PBEsol+DMFT gives TiNiAs [P63/mmc] a calculated band gap of 0.00 eV.

PET-OMAD-S (machine-learned potential) predicts that CdPb4SSe4 [I-4m2] (on the lattice of CdHg4SSe4) has a lowest Γ-point phonon frequency excluding acoustic modes (imaginary reported as negative) of -88.00 cm⁻¹.

r²SCAN predicts that AgHBrI [Pm] (remark: doubtful) has a reciprocal of the direction-averaged inverse hole effective mass of 0.534 m_e.

OFR2 gives TiPdAl [P63/mmc] an average volume per atom of 15.0 Å^3/atom.

G0W0+BSE predicts that ZnPbF6 [R-3] ([1-100] axis strained uniaxially by +2%) has an exciton binding energy (lowest direct state) of 0.995 eV and a refractive index at 589 nm including excitonic effects of 1.580.

vdW-DF2 gives Mg4SnSb [P4/mmm] a formation energy of -0.20 eV per atom.

HSE gives HgZnSSe [R3m] (-1.5% biaxial strain parallel to (0001)) a calculated smallest valence-to-conduction band gap at the same k-point of 0.595 eV.

PET-OMAD-S (machine-learned potential) predicts that BaRh2Sn [R-3m] ([0001] axis strained uniaxially by -0.75%) has a strain energy of 0.345 meV atom⁻¹ and a uniaxial stress (+ tensile, − compressive) of -0.610 GPa.

PET-OMat-S (machine-learned potential) predicts that Ba2NiLi [R3m] (remark: without LO-TO splitting) has a highest phonon wavenumber at q = 0 (without LO–TO splitting) of 316 cm⁻¹.

GGA-PBEsol predicts that SnGe [P-6m2] has a DOS near EF (about ±0.4 eV) of 0.105 states/eV per atom.

GLLB-SC predicts that 9R perovskite barium metasilicate (+1.2% biaxial strain parallel to (11-20)) has a calculated band gap of 6.55 eV.

r2SCAN+D3(BJ)-ATM predicts that Na3InI6 [R-3] has a reciprocal of the direction-averaged inverse hole effective mass of 0.747 m_e.

DFT-LDA gives Nb5Ga [P2/m] (uniaxially strained by +1.5% along [100], zero transverse strain) a DOS near EF (about ±0.2 eV) of 0.886 states/eV per atom.

DFT-LDA gives zinc(II) sulfide (ZnS) [R3m] a calculated smallest valence-to-conduction band gap at the same k-point of 1.839 eV. As measured, ZnS (sphalerite, F-43m) has a band gap of 3.54 eV (298 K).

r²SCAN gives Hf4AlC2As [P-6m2] (with the lattice vectors of Hf4SnC2As) a mean nearest-neighbour distance of 2.454 angstrom and an average of the 12 shortest interatomic distances from the Al site of 3.205 angstrom.

PET-OMat-S (machine-learned potential) gives Ir2Cu2Pd [R-3m] a bulk modulus K of 212 GPa.

PBEsol+D3(BJ) gives B4PAsSb2 [Pmm2] a calculated band gap of 0.27 eV.

HSE gives Li4HfS4 [I-42m] an average volume per atom of 21.9 Å^3/atom.

MACE-MPA-0+D3(BJ) (machine-learned potential) gives zinc-blende ZnSe [F-43m] an average volume per atom of 22.8 Å^3/atom. In experiments on it, the volume is 22.55 Å³/atom (diffraction).

r²SCAN gives Ti3C2N [P-3m1] a DOS near EF (about ±0.2 eV) of 0.219 states/eV per atom.

HSE predicts that CuSbS [Pmn21] has a DOS near EF (about ±0.2 eV) of 0.268 states/eV per atom, a Voigt–Reuss–Hill shear modulus of 19.55 GPa, a VRH Young's modulus of 53.41 GPa, a Poisson's ratio νH in the Hill approximation of 0.366, an aggregate compressional wave velocity VP of 3.902 km/s and a shear sound speed (polycrystalline) of 1.792 km/s.

HSE gives TiNbMoAl5 [P4/mmm] an average volume per atom of 15.7 Å^3/atom.

HSE gives In3AlP3Sb [Pmm2] ((100) plane strained biaxially by +3%, remaining dimensions unchanged) a calculated band gap of 0.75 eV.

GGA-PBEsol gives RbAgTe [P-6m2] an average volume per atom of 33.5 Å^3/atom.

GGA-PBEsol gives Y2Au2S3O [Pm] an average volume per atom of 20.8 Å^3/atom.

EAM (force field) predicts that AgCu [Pm-3m] (with the lattice vectors of PdCu) (remark: without LO-TO splitting) has a highest phonon wavenumber at q = 0 (without LO–TO splitting) of 220 cm⁻¹.

GGA-PBEsol gives YGaAl3N5 [Imm2] (+1.5% biaxial strain parallel to (100)) (remark: without LO-TO splitting) a highest phonon wavenumber at q = 0 (without LO–TO splitting) of 757 cm⁻¹.

GGA-PBEsol predicts that cadmium(II) oxide (CdO) [Fm-3m] (uniaxially strained by -2.4% along [001], zero transverse strain) (remark: without LO-TO splitting) has a highest phonon wavenumber at q = 0 (without LO–TO splitting) of 320 cm⁻¹. Experiment gives unstrained CdO (rocksalt, Fm-3m) a highest zone-centre phonon of 262 cm⁻¹ (infrared measurements).

SevenNet-0 (machine-learned potential) predicts that K3H2F [P-3m1] has a formation energy of -1.02 eV per atom.

N12-SX gives SnSb2Te4 [R-3m] a calculated smallest valence-to-conduction band gap at the same k-point of 0.500 eV.

r²SCAN predicts that rock-salt strontia (applied [001]–[110] shear of +1.2%) (remark: without LO-TO splitting) has a highest phonon wavenumber at q = 0 (without LO–TO splitting) of 218 cm⁻¹. Experimentally, unstrained SrO (Fm-3m) has a highest zone-centre phonon of 227 cm⁻¹ (infrared dielectric response).

GFN1-xTB (tight binding) gives Sn2GeSi [C2] ([100] axis strained uniaxially by +2.4%) a lowest Γ-point phonon frequency excluding acoustic modes (imaginary reported as negative) of 24.09 cm⁻¹.